ordered Ga<sub>0.75</sub>Al<sub>0.25</sub>N (#121), +2.4% biaxial strain parallel to (001), zero out-of-plane strain | HSE06 hybrid DFT | calculated smallest direct gap: 3.216 eV; vs measured: Ga0.75Al0.25N (alloy, P63mc): band gap 3.95 eV (film, 106 nm, 300 K, spectroscopic ellipsometry)
C2BrNO (P-1) | SG4 | calculated smallest direct gap: 3.120 eV
IO<sub>6</sub>PbSc (#149) | DFT (PBEsol) | calculated smallest direct gap: 1.722 eV
B4P3Sb (P3m1) | HSE06 hybrid DFT | calculated smallest direct gap: 1.954 eV
B<sub>2</sub>NP (#156), +3% biaxial strain parallel to (11-20) | r2SCAN meta-GGA | calculated smallest direct gap: 0.582 eV
boron nitride (BN) (#42), P = 1.5 GPa | AK13 | calculated smallest direct gap: 5.340 eV; vs measured: BN (hexagonal (h-BN), P63/mmc): smallest direct gap 6.45 eV (film, doped, 300 K, photocurrent excitation spectroscopy)
ordered LiCl<sub>0.75</sub>Br<sub>0.25</sub> (#221), +1.2% biaxial strain parallel to (001) | WC | calculated smallest direct gap: 5.785 eV
SrThCl6 (R-3) | HSE06 hybrid DFT | calculated smallest direct gap: 6.659 eV
IrAgRb2Cl6 (I4/m) | rMS-RPBEl | calculated smallest direct gap: 1.249 eV
Ga6AlP3Sb4 (R3m) | HISS | calculated smallest direct gap: 0.242 eV
dibarium stannate (Ba<sub>2</sub>SnO<sub>4</sub>) (#55) | r2SCAN+D3(BJ) | calculated smallest direct gap: 3.103 eV
Cd2HgS3 (P63mc) | HSE06 hybrid DFT | calculated smallest direct gap: 1.438 eV
Ga<sub>2</sub>MgSe<sub>2</sub>Te<sub>2</sub> (#1) | HSE06 hybrid DFT | calculated smallest direct gap: 2.434 eV
Na<sub>2</sub>O<sub>6</sub>SeSi (#146), +2.25% biaxial strain parallel to (11-20), zero out-of-plane strain | GW (G₀W₀@r2SCAN) | calculated smallest direct gap: 5.847 eV
B4 magnesium selenide, +2.4% biaxial strain parallel to (11-20) | HSE06 hybrid DFT | calculated smallest direct gap: 3.437 eV; vs measured: unstrained MgSe (zincblende, F-43m): band gap 4.0 eV
cubic cadmium monosulfide (#216), uniaxially strained by -0.75% along [111] | QSGW | calculated smallest direct gap: 2.619 eV; vs measured: unstrained CdS (sphalerite, F-43m): band gap 2.4 eV